monoclinic Li₄SbS₂Br₃ (C2/m, No. 12) by HSE06 → computed electronic band gap 2.42 eV
Na2SnN2 (P-3m1) by HSE06 → computed electronic band gap 0.00 eV
monoclinic TiLiNaO₃ (C2/c, No. 15) by HSE06 → computed electronic band gap 3.89 eV
trigonal Rh₃SeI₇ (P3m1, No. 156) by HSE06 → computed electronic band gap 1.36 eV
zinc-blende BP by r²SCAN+rVV10 → computed electronic band gap 1.38 eV; vs observed: band gap = 2.1 eV (indirect)
tetragonal MoNbLiO₆ (P4̄, No. 81) by r2SCAN → computed electronic band gap 2.60 eV
Lu3Hf4Nb3O20 (P-1) by r²SCANh → computed electronic band gap 4.92 eV
monoclinic HfNa₂S₃ (C2/m, No. 12) by evGW0 → computed electronic band gap 3.82 eV
orthorhombic Hg₃SmLi₄ (Cmcm, No. 63) by r2SCAN (remark: 4f levels left out) → computed electronic band gap 0.00 eV
NaInO2 (R-3m) by HSE06 → computed electronic band gap 3.59 eV; vs observed: band gap = 3.9 eV (rhombohedral delafossite, powder, diffuse reflectance spectroscopy)
ZrRuSi (P-62m) by PBE → computed electronic band gap 0.00 eV; vs observed: band gap = 0 eV (Fe2P type, a metal, no gap)
rhombohedral Mn₂Sr₃Sb₂Te₂ (R3m, No. 160) by r2SCAN → computed electronic band gap 0.66 eV
rhombohedral Eu₂SbI (R3̄m, No. 166) by r²SCAN+rVV10 → computed electronic band gap 0.00 eV
tetragonal CdB₂F₈ (I4/m, No. 87) by r²SCAN0 → computed electronic band gap 9.71 eV
trigonal LaLiO₂ (P3m1, No. 156) by HSE06 → computed electronic band gap 5.58 eV
orthorhombic Lu₂CaO₄ (Cmcm, No. 63) by HSE06 → computed electronic band gap 4.79 eV
tetragonal ZnLi₂Cl₄ (I4̄, No. 82) by DD-r²SCANH with spin-orbit coupling → computed electronic band gap 8.43 eV
orthorhombic KRbO (Pnma, No. 62) by HSE06 → computed electronic band gap 3.05 eV
monoclinic AlBeLi₂NaS₄ (P2₁, No. 4) by DD-r²SCANH → computed electronic band gap 6.16 eV
rhombohedral Cu₃NiMg₂ (R3̄m, No. 166) by r2SCAN → computed electronic band gap 0.00 eV
3R-MoSe₂ (R3m, No. 160) by r²SCAN+D4 → computed electronic band gap 1.05 eV; vs observed: MoSe2 (3-layer polytype, R3m): optical gap = 1.51 eV (nanostructure, 2 layers, photoluminescence)
tetragonal TaTlO₄ (I4₁/a, No. 88) by HSE06+D3 → computed electronic band gap 3.20 eV
tetragonal Au₇Pd₇Tb₂ (P4̄2m, No. 111) by r2SCAN (remark: 4f levels left out) → computed electronic band gap 0.00 eV
cubic SnTe by HSE06 → computed electronic band gap 0.17 eV; vs observed: band gap = 0.18 eV